compound, space group, system, theory, remark, result, measured
TaNbCo₃Cu₃, #187, -, r2SCAN, -, a-axis length 5.208 angstrom; lattice constant c 4.202 angstrom; density ρ 10.79 g/cm^3; nearest-neighbor distance averaged over all atoms 2.520 angstrom; shortest bond length from Co to its first coordination sphere 2.517 angstrom; longest Co–X distance (X = first-shell neighbor) 2.691 angstrom, -
LaBiAl₂O₆, #121, -, PBE, -, a-axis length 5.371 angstrom; lattice constant c 7.683 angstrom; density ρ 7.461 g/cm^3; nearest-neighbor distance averaged over all atoms 2.037 angstrom; shortest bond length from Bi to its first coordination sphere 2.475 angstrom; longest Bi–X distance (X = first-shell neighbor) 2.942 angstrom, -
hexagonal NiS, -, -, PBEsol, -, a-axis length 3.406 angstrom; lattice constant c 5.078 angstrom; density ρ 5.910 g/cm^3; nearest-neighbor distance averaged over all atoms 2.340 angstrom; shortest bond length from S to its first coordination sphere 2.340 angstrom; longest S–X distance (X = first-shell neighbor) 2.340 angstrom, "a = 9.616 Å (hexagonal), density 5.5 g/cm³ (NiAs type)"
LaCeNiO₄, #107, -1.5% biaxial strain in the (001) plane, PBE, doubtful, a-axis length 3.691 angstrom; lattice constant c 13.28 angstrom; density ρ 7.377 g/cm^3; nearest-neighbor distance averaged over all atoms 2.089 angstrom; shortest bond length from O to its first coordination sphere 1.846 angstrom; longest O–X distance (X = first-shell neighbor) 2.462 angstrom, -
NbMo₃S₈, #44, -, PBE+D3(BJ), -, a-axis length 3.189 angstrom; lattice constant b 23.82 angstrom; lattice constant c 5.527 angstrom; density ρ 5.039 g/cm^3; nearest-neighbor distance averaged over all atoms 2.408 angstrom; shortest bond length from Nb to its first coordination sphere 2.433 angstrom, -
Ge₃Si₃N₈, #5, -4.5% uniaxial strain along [001], PBEsol, -, a-axis length 9.272 angstrom; lattice constant b 6.761 angstrom; lattice constant c 6.306 angstrom; density ρ 4.728 g/cm^3; nearest-neighbor distance averaged over all atoms 1.761 angstrom; shortest bond length from N to its first coordination sphere 1.728 angstrom, -
SnGe₅Se₆, #6, -0.5% biaxial strain in the (001) plane, PBEsol, -, a-axis length 4.010 angstrom; lattice constant b 11.87 angstrom; lattice constant c 5.691 angstrom; density ρ 5.859 g/cm^3; nearest-neighbor distance averaged over all atoms 2.665 angstrom; shortest bond length from Se to its first coordination sphere 2.632 angstrom, -
AuTe₂Cl, #63, +1% uniaxial strain along [100], PBE, -, a-axis length 4.157 angstrom; lattice constant b 12.54 angstrom; lattice constant c 8.722 angstrom; density ρ 7.125 g/cm^3; nearest-neighbor distance averaged over all atoms 2.854 angstrom; shortest bond length from Cl to its first coordination sphere 3.244 angstrom, "AuTe2Cl (Cmcm): a = 4.02, b = 11.867, c = 8.773 Å (diffraction, on the paper's own axes)"
ZrTi₃O₈, #12, at 6 GPa, LDA, -, a-axis length 9.075 angstrom; lattice constant b 5.990 angstrom; lattice constant c 4.600 angstrom; density ρ 4.819 g/cm^3; nearest-neighbor distance averaged over all atoms 1.935 angstrom; shortest bond length from O to its first coordination sphere 1.911 angstrom, -
HfZrN, #6, -, r2SCAN, -, a-axis length 5.385 angstrom; lattice constant b 3.269 angstrom; lattice constant c 10.70 angstrom; density ρ 10.00 g/cm^3; nearest-neighbor distance averaged over all atoms 2.237 angstrom; β (conventional cell) 90.64 degrees, -
ZrW₂TiSi₄, #25, at 8 GPa, r2SCAN, -, a-axis length 3.147 angstrom; lattice constant b 7.809 angstrom; lattice constant c 4.851 angstrom; density ρ 8.625 g/cm^3; nearest-neighbor distance averaged over all atoms 2.560 angstrom; shortest bond length from Si to its first coordination sphere 2.527 angstrom, -
CoAg₄, #2, -, PBEsol, -, a-axis length 3.948 angstrom; lattice constant b 4.850 angstrom; lattice constant c 4.852 angstrom; density ρ 10.50 g/cm^3; nearest-neighbor distance averaged over all atoms 2.765 angstrom, -
MoGeSi, #107, -, PBE, -, a-axis length 3.277 angstrom; lattice constant c 8.086 angstrom; density ρ 7.523 g/cm^3; nearest-neighbor distance averaged over all atoms 2.639 angstrom, -
GeSb₂S₄, #119, at 1 GPa, PBE, -, a-axis length 5.471 angstrom; lattice constant c 10.82 angstrom; density ρ 4.556 g/cm^3; nearest-neighbor distance averaged over all atoms 2.706 angstrom; shortest bond length from S to its first coordination sphere 2.686 angstrom; longest S–X distance (X = first-shell neighbor) 2.735 angstrom, -
Mn₂FeTe₃, #155, -0.75% biaxial strain in the (0001) plane, PBE, -, a-axis length 7.206 angstrom; lattice constant c 16.77 angstrom; density ρ 7.247 g/cm^3; nearest-neighbor distance averaged over all atoms 2.706 angstrom; shortest bond length from Fe to its first coordination sphere 2.626 angstrom; longest Fe–X distance (X = first-shell neighbor) 3.077 angstrom, -
InGaAsSb, #6, -3% biaxial strain in the (010) plane, PBEsol, -, a-axis length 7.249 angstrom; lattice constant b 4.421 angstrom; lattice constant c 10.26 angstrom; density ρ 5.779 g/cm^3; nearest-neighbor distance averaged over all atoms 2.523 angstrom; shortest bond length from As to its first coordination sphere 2.414 angstrom, -
GeSiO4, Cmmm, -2% biaxial strain in the (001) plane, PBEsol, -, a-axis length 5.962 angstrom; lattice constant b 6.018 angstrom; lattice constant c 2.830 angstrom; density ρ 5.387 g/cm^3; nearest-neighbor distance averaged over all atoms 1.796 angstrom; shortest bond length from O to its first coordination sphere 1.764 angstrom, -
In₂ScAlN₄, #6, +2% biaxial strain in the (100) plane, PBEsol, -, a-axis length 5.805 angstrom; lattice constant b 3.452 angstrom; lattice constant c 6.051 angstrom; density ρ 5.231 g/cm^3; nearest-neighbor distance averaged over all atoms 2.014 angstrom; shortest bond length from Al to its first coordination sphere 1.909 angstrom, -
α-Li₂O, -, +1.6% biaxial strain in the (111) plane, PBEsol, -, a-axis length 4.622 angstrom; density ρ 2.011 g/cm^3; nearest-neighbor distance averaged over all atoms 1.970 angstrom; shortest bond length from O to its first coordination sphere 1.970 angstrom; longest O–X distance (X = first-shell neighbor) 2.011 angstrom; strain perpendicular to the (111) plane -0.864 %, "unstrained Li2O (Fm-3m): density 2013 kg/m³ (298 K); unstrained Li2O (anti-fluorite, Fm-3m): a = 4.611 Å (298 K)"
Pd₂RuNiGe₂, #187, at 2.5 GPa, PBEsol, -, a-axis length 4.162 angstrom; lattice constant c 5.399 angstrom; density ρ 10.62 g/cm^3; nearest-neighbor distance averaged over all atoms 2.479 angstrom; shortest bond length from Ni to its first coordination sphere 2.403 angstrom; longest Ni–X distance (X = first-shell neighbor) 2.739 angstrom, -
TeSe, C2, C2 order with 100% unlike pairs, PBEsol, -, a-axis length 13.28 angstrom; lattice constant b 4.159 angstrom; lattice constant c 7.232 angstrom; density ρ 6.140 g/cm^3; nearest-neighbor distance averaged over all atoms 2.669 angstrom; β (conventional cell) 123.0 degrees, -
HfMoCN, #156, -2% biaxial strain in the (0001) plane, PBEsol, -, a-axis length 2.913 angstrom; lattice constant c 5.778 angstrom; density ρ 11.75 g/cm^3; nearest-neighbor distance averaged over all atoms 2.177 angstrom; shortest bond length from Mo to its first coordination sphere 2.135 angstrom; longest Mo–X distance (X = first-shell neighbor) 2.157 angstrom, -
Hf₂SSe₂Te, #156, +2.4% biaxial strain in the (0001) plane, PBE+D3(BJ), -, a-axis length 3.799 angstrom; lattice constant c 12.19 angstrom; density ρ 7.350 g/cm^3; nearest-neighbor distance averaged over all atoms 2.674 angstrom; shortest bond length from Te to its first coordination sphere 2.881 angstrom; longest Te–X distance (X = first-shell neighbor) 2.881 angstrom, -
YPbCo₃O₇, #8, -, PBE+U, -, a-axis length 11.13 angstrom; lattice constant b 11.39 angstrom; lattice constant c 5.308 angstrom; β (conventional cell) 90.40 degrees, -